Calculated properties

Q: What does PET-MAD-S 1.6+D3(BJ) (machine-learned potential) give for In8Te3Se3S2 (Pm)?
A: The volume per atom is 30.8 Å3/atom.

Task: estimate the GGA-PBEsol result for RuNi₃Si₈ (Cmmm).
Answer: volume per atom 13.5 Å3/atom

Q: What does GGA-PBE give for HgZnS₂ (R3m) (at 2 GPa)?
A: The volume per atom is 22.7 Å3/atom.

Task: estimate the GGA-PBE result for NbWO₅ (I4mm) (at 6 GPa).
Answer: volume per atom 17.8 Å3/atom

Task: estimate the PET-OMAD-S (machine-learned potential) result for bct elemental silicon (I4/mmm).
Answer: volume per atom 21.1 Å3/atom
Measurements on Si (Fd-3m) find a volume of 20.02 Å³/atom (298 K, diffraction).

Task: estimate the CHGNet 0.3.0 (machine-learned potential) result for SrCaAl₂O₆ (P4/mmm).
Answer: volume per atom 10.9 Å3/atom

Task: estimate the MACE-MPA-0 (machine-learned potential) result for Ca₄AsSbO (I4mm).
Answer: volume per atom 25.0 Å3/atom

Task: estimate the TPSS result for aluminium antimonide.
Answer: volume per atom 29.9 Å3/atom
In experiments on it, the volume is 28.86 Å³/atom (diffraction).

Q: What does optB88-vdW give for B₂NP (R3m)?
A: The volume per atom is 8.9 Å3/atom.

Q: What does optB88-vdW give for cotunnite-type SrH2 (Pnma)?
A: The volume per atom is 14.7 Å3/atom.
Measurements on it find a volume of 14.93 Å³/atom (293 K, diffraction).

Q: What does r2SCAN+D3(BJ) give for selenium disulphide (C2)?
A: The volume per atom is 25.7 Å3/atom.

Q: What does GGA-PBE give for CaZrO3 (P3m1) (-2% biaxial strain in the (0001) plane)?
A: The volume per atom is 12.6 Å3/atom.
As measured, unstrained CaZrO3 (Pm-3m) has a volume of 12.99 Å³/atom (diffraction).

Q: What does GGA-PBE give for La₃Re₂O₁₀ (C2/m) (-0.75% biaxial strain in the (001) plane)?
A: The volume per atom is 13.6 Å3/atom.
As measured, unstrained La3Re2O10 (C2/m) has a volume of 13.31 Å³/atom (diffraction).

Q: What does SevenNet-l3i5 (machine-learned potential) give for NaBi₂NbO₆ (P4mm)?
A: The volume per atom is 15.2 Å3/atom.

Task: estimate the GGA-PBE result for KCaCO₃F (P6̄m2) (-1% biaxial strain in the (0001) plane).
Answer: volume per atom 14.7 Å3/atom
In the lab, unstrained KCaCO3F (P-6m2) shows a volume of 14.32 Å³/atom (293 K, diffraction).

Task: estimate the GGA-PBE result for Ge₅Si₃ (P3m1).
Answer: volume per atom 22.5 Å3/atom

Task: estimate the PET-OMat-S (machine-learned potential) result for wurtzite ZnS (P63mc).
Answer: volume per atom 20.2 Å3/atom
As measured, ZnS (P63mc) has a volume of 19.81 Å³/atom (diffraction).

Q: What does GGA-PBEsol give for In₃GaAlP₂As₃ (Cm)?
A: The volume per atom is 24.8 Å3/atom.

Q: What does PET-OMat-S (machine-learned potential) give for WMoN₂ (P3̄m1)?
A: The volume per atom is 10.2 Å3/atom.

Q: What does GGA-PBE give for Ta₃NbC₄ (C2/m) (C2/m order with 46% unlike pairs)?
A: The volume per atom is 11.2 Å3/atom.

Task: estimate the PET-MAD-S 1.6 (machine-learned potential) result for TiMoS₅ (Pmn2₁) (at 2 GPa).
Answer: volume per atom 21.3 Å3/atom

Task: estimate the rev-vdW-DF2 result for Re2O4Cl5 (P1) (+1.5% biaxial strain in the (001) plane).
Answer: volume per atom 22.2 Å3/atom
Experimentally, unstrained Re2O4Cl5 (P1) has a volume of 22.82 Å³/atom (diffraction).

Q: What does GGA-PBE give for palladium?
A: The volume per atom is 15.4 Å3/atom.
In the lab, it shows a volume of 14.71 Å³/atom (diffraction).

Task: estimate the PET-OMat-S (machine-learned potential) result for sodium tetrathiophosphate (P4̄2₁c) (at 1.5 GPa).
Answer: volume per atom 20.7 Å3/atom
When Na3PS4 (P-421c) at ambient pressure is measured, the volume is 21.44 Å³/atom (300 K, diffraction).